Ga3AlP2As2 (#160), +3% (11-20) biaxial strain, out-of-plane dimension fixed
functional: DFT-HSE06
calculated band gap: 1.49 eV

chalcopyrite magnesium silicon arsenide
functional: DFT-HSE06
calculated band gap: 1.81 eV
observed: band gap = 1.83 eV

Pt3SeS3Te2 (#156), -1.2% (0001) biaxial strain
functional: optB88-vdW
calculated band gap: 0.00 eV

Ga4AlSb5 (#119)
functional: DFT-HSE06
calculated band gap: 0.94 eV
observed: Al0.2Ga0.8Sb (alloy, F-43m): band gap = 0.94 eV (300 K, cast ingot, p-type 8.6e17 to 2.8e18 cm-3, optical)

CsLiSe (#187), with the lattice vectors of CsLiS
functional: DD-PBE0
calculated band gap: 3.60 eV

LaCo3B2 (#191)
functional: DFT-HSE06
calculated band gap: 0.00 eV

NiAuSn (#139), +1.5% [100] uniaxial strain
functional: DFT-HSE06
calculated band gap: 0.00 eV

TiMnTe4 (#164), +1.5% [11-20]/[0001] shear strain
functional: HSE03
calculated band gap: 0.00 eV

CuC2As3 (Cmcm)
functional: HSE06+D3(BJ)
calculated band gap: 0.00 eV

PdCuAsS (#129)
functional: DFT-HSE06
calculated band gap: 0.00 eV

Pt4Ag (#166)
functional: HISS
calculated band gap: 0.00 eV

CoNi3 (#166), +2.4% (0001) biaxial strain
functional: HISS
remark: doubtful: it relaxed to a cell whose proportions differ from the given one's by over 8%
calculated band gap: 0.00 eV

Zr2PdAl3 (#166), +3% [1-100] uniaxial strain
functional: r2SCAN-L
calculated band gap: 0.00 eV

Ta2GaB (#8)
functional: r2SCAN+D3(BJ)
calculated band gap: 0.00 eV

Mg2TaCu (#139)
functional: r2SCAN-L
calculated band gap: 0.00 eV

CaGeF4 (#38)
functional: HISS
calculated band gap: 5.82 eV

CdZn3S3Te (#8), -1.5% [100] uniaxial strain
functional: WC
calculated band gap: 0.36 eV

LaBr2 (lanthanum(II) bromide) (#160)
functional: HSE06+D3(BJ)
calculated band gap: 0.00 eV

La3YSc4Sb4 (#107), +5.4% [001]/[100] shear strain
functional: r2SCAN+SOC
calculated band gap: 0.00 eV

Rb2LiBi (Cmcm), +1% biaxial strain in the (001) plane
functional: r2SCAN+SOC
calculated band gap: 0.43 eV

YTiPt (#129)
functional: DFT-HSE06
calculated band gap: 0.00 eV

In5AlN3P3 (#156), +1.8% [0001]/[1-100] shear strain
functional: HSE12s
calculated band gap: 0.00 eV

In3Al2Sb2As3 (#160)
functional: N12
calculated band gap: 0.00 eV

MgNbPd6 (#123)
functional: SG4
calculated band gap: 0.00 eV